Calculated properties

cubic PtFe (Pm3̄m)
functional: WC
remark: not the ground state
maximum site-projected spin moment: 2.929 μB
experiment: PtFe (CuAuI type, P4/mmm): ordered moment = 2.8 μB (for Fe, 300 K, ordered, moment parallel to c, neutron diffraction)

V3Sb2 (R-3m), -2% biaxial strain in the (0001) plane
functional: r2SCAN
cell volume per atom: 17.3 Å³ per atom

trigonal MoSeTe (P3̄m1)
functional: HSE06@PBE
computed band gap: 0.80 eV

SnGe2Si3N8 (Pm), +2.4% biaxial strain in the (001) plane
functional: PBEsol
unit-cell parameter a: 8.042 Å
cell parameter along the b axis: 3.117 Å
cell parameter along the c axis: 7.960 Å
mass per unit volume: 4.441 g/cc
average nearest-neighbor distance: 1.786 Å
smallest first-neighbour distance of nitrogen: 1.689 Å

hexagonal Ta₃Mn₃Sn₂ (P6̄m2)
functional: AM05
cell volume per atom: 16.1 Å³ per atom

MgAl2O4 (Imma), +2.4% biaxial strain in the (010) plane
functional: PBE
cell volume per atom: 9.9 Å³ per atom
experiment: unstrained MgAl2O4 (Fd-3m): volume = 9.45 Å³/atom (diffraction)

tetragonal Zr₂Ag (I4/mmm), under 1.5 GPa pressure
functional: EAM (force field)
remark: doubtful: it relaxed to a cell whose proportions differ from the given one's by over 8%
cell volume per atom: 21.1 Å³ per atom
experiment: Zr2Ag (I4/mmm) at ambient pressure: volume = 21.08 Å³/atom (diffraction)

orthorhombic ordered Zr₀.₅Hf₀.₅N (Pmmn), using the ZrTiN₂ cell parameters
functional: LDA
computed band gap: 0.00 eV

trigonal Pb₂CaI₆ (P3m1), under biaxial strain of -0.75% in the (0001) plane
functional: PBE+D3(BJ)
cell volume per atom: 40.7 Å³ per atom

trigonal InBNAs (P3m1)
functional: LDA
incompressibility: 127 GPa

monoclinic ordered GeS₀.₂₅Te₀.₇₅ (Pm), +4.5% biaxial strain in (010), no Poisson relaxation
functional: r2SCAN+rVV10
average electron effective mass: 0.47 m₀

monoclinic ordered Ta₀.₂₅Nb₀.₇₅As₀.₅P₀.₅ (Cm)
functional: TPSS
electronic density of states near the Fermi level (within about 0.2 eV): 0.167 states/eV per atom